Simulation summary

Within LAK, CaBe2Ge2-type SrPd2Sb2 is found to have a theoretical band gap of 0.00 eV. Experiment gives it a band gap of 0 eV (CaBe2Ge2 type, a metal, no gap).
KScRu2O6 [Amm2] was studied in DFT (PBE), where its average volume per atom equals 12.2 Å^3/atom.
MnZnO2 [P1] was studied in DFT (PBE), where its theoretical band gap equals 0.00 eV.
Ba2BiSbS6 [C2/m] (+3% uniaxial strain along [100]) was studied in SevenNet-0 (machine-learned potential), where its strain energy equals 2.930 meV atom⁻¹ and its applied uniaxial stress (σ > 0 for tension) equals 1.141 GPa.
Mg2Sn [Fm-3m] (on the lattice of Mg2Pb) was studied in PET-OMat-S (machine-learned potential) (remark: without LO-TO splitting), where its highest Γ-point phonon frequency equals 194 1/cm. When unstrained Mg2Sn (antifluorite, Fm-3m) is measured, the highest zone-centre phonon is 221 cm⁻¹ (ceramic, 300 K, Raman spectroscopy).
Within DFT (PBE), Fe3Pb [Fm-3m] (remark: without LO-TO splitting) is found to have a highest Γ-point phonon frequency of 213 1/cm.
CoNiGeSi [Pm] was studied in DFT (PBEsol), where its average volume per atom equals 12.3 Å^3/atom.
WSSe [P-3m1] (-2% biaxial strain in the (0001) plane) was studied in PBE+D3(BJ) (remark: doubtful: the gap is so narrow that the bands may be inverted), where its harmonic average of the effective mass of holes over crystal directions equals 1.219 m0.